Computed values

1. AlIn2PAs2 (Cm), Va(In) (q = 0) defect, 30-atom cell: r²SCAN mean radial displacement of the defect's first coordination shell (positive outward) -0.197 angstrom, displacement d_max of the most displaced host atom 0.378 angstrom
2. ordered Cd0.5Zn0.5S0.5Se0.5 (R3m), (11-20) surface plane, 8.1 Å film: PBEsol calculated lowest direct bandgap 1.763 eV; vs measured: Cd0.5Zn0.5S0.5Se0.5 (wurtzite, P63mc): band gap 2.43 eV (film, 300 K, optical transmission)
3. orthorhombic palladium disulfide (Pbca): rVV10 formation energy from the elements -0.39 eV atom⁻¹; vs measured: formation enthalpy -78 kJ/mol (give or take 0.044, at 298 K)
4. rocksalt silver iodide, (110) surface plane, 12.7 Å film: PBE0@PBE calculated bandgap 2.59 eV; vs measured: bulk AgI (phase not stated): band gap 2.8 eV (298 K)
5. ordered Sn0.5GeSi1.5N4 (C2/m), In(Ge) defect, 12.5% In: PBEsol lattice constant a 10.03 angstrom, b-axis lattice constant 5.748 angstrom, unit-cell parameter c 5.809 angstrom, average distance from the dopant site to its 6 nearest neighbors 2.172 angstrom, ΔV_atom/V_atom 1.399 %
6. CuNiCo, (100)-oriented film, about 12 Å thick ({0001} on the underlying hexagonal axes): RPBE net magnetic moment μ 0.74 μ_B/atom
7. ordered ZrSn0.5Si0.5O4 (I-4m2): rigid-ion Morse (force field) (remark: without LO-TO splitting) highest optical phonon frequency at Γ 1026 cm⁻¹
8. MnCoFe2 (P4/mmm): PBEsol electronic DOS in a window of about ±0.2 eV centered on the Fermi energy 1.094 states/eV per atom, degree of spin polarisation around E_F 9.87 %, largest local magnetic moment (spin contribution) 2.303 μ_B